DFT results

r2SCAN+rVV10 run on LiInI₄O₁₂ (#2) finished: calculated band gap = 3.8 eV [experiment: band gap 4.27 eV (optical diffuse reflectance)]
r2SCAN+rVV10 run on AgP3Se6 (C2) finished: calculated band gap = 1.0 eV
r²SCAN run on GeNb3S6 (P63/mcm) finished: calculated band gap = 0.0 eV
r²SCAN run on Li₃ScB₂O₆ (#14) finished: calculated band gap = 5.3 eV
r²SCAN run on orthorhombic nickel monogermanide (#62) finished: calculated band gap = 0.0 eV
r²SCAN run on LaZn3P3 (P63/mmc) finished: calculated band gap = 0.4 eV [experiment: band gap 0.4 eV (hexagonal ScAl3C3-type, powder, UV-Vis diffuse reflectance)]
r²SCAN run on BaS2O7 (P-1) finished: calculated band gap = 5.9 eV
r2SCAN+U run on titanium metaphosphate (TiP₃O₉) (#9) finished: calculated band gap = 1.9 eV
r²SCAN run on lithium indium pyrophosphate (LiInP₂O₇) (#4) finished: calculated band gap = 5.0 eV
r2SCAN+rVV10 run on Y₂CBr₂ (#166) finished: calculated band gap = 1.1 eV
r²SCAN run on Ru₂ZrBa₃O₉ (#194) finished: calculated band gap = 0.0 eV
r²SCAN run on AlTaP₂O₁₂S (#9) finished: calculated band gap = 4.0 eV
r²SCAN run on ReLiO₃ (#161) finished: calculated band gap = 0.0 eV
r²SCAN run on Ba2HfSnO6 (Fm-3m) finished: calculated band gap = 4.8 eV
r²SCAN run on YScB₂O₆ (#148) finished: calculated band gap = 5.2 eV
r²SCAN run on octalithium silicate (Li₈SiO₆) (#185) finished: calculated band gap = 5.4 eV
r2SCAN+rVV10 run on AsTe (#164) finished: calculated band gap = 0.0 eV
r2SCAN+rVV10 run on Ag2MgSnSe4 (I-4) finished: calculated band gap = 0.7 eV
r²SCAN run on Ag5AuF4 (Cm) finished: calculated band gap = 1.1 eV
r2SCAN+rVV10 run on indium monochloride (InCl) (#63) finished: calculated band gap = 1.1 eV
r2SCAN+rVV10 run on AgAuCl4 (C2/c) finished: calculated band gap = 0.7 eV
r2SCAN+U run on MgMnO3 (R-3) finished: calculated band gap = 2.6 eV
r²SCAN run on ZrBi₂O₅ (#62) finished: calculated band gap = 1.9 eV
r²SCAN run on RhMgSr₂O₆ (#87) finished: calculated band gap = 0.3 eV
r2SCAN+rVV10 run on Sn₄CaTe₅ (#139) finished: calculated band gap = 0.4 eV
r²SCAN run on NaLiS (P4/nmm) finished: calculated band gap = 3.9 eV
r²SCAN run on Cs2LiVO4 (Cmc21) finished: calculated band gap = 4.4 eV [experiment: band gap 3.7 eV (orthorhombic Cmc21, powder, UV-vis-NIR diffuse reflectance)]
r²SCAN run on PbFCl-type gadolinium oxide chloride finished: calculated band gap = 4.4 eV
r²SCAN run on Ba4B2ON4 (Cmce) finished: calculated band gap = 3.2 eV
r2SCAN+rVV10 run on NbS₂Br₂ (#12) finished: calculated band gap = 1.6 eV
r2SCAN+U run on MoTaO₄ (#65) finished: calculated band gap = 1.3 eV
r²SCAN run on ZrPdBa₂O₆ (#225) finished: calculated band gap = 1.5 eV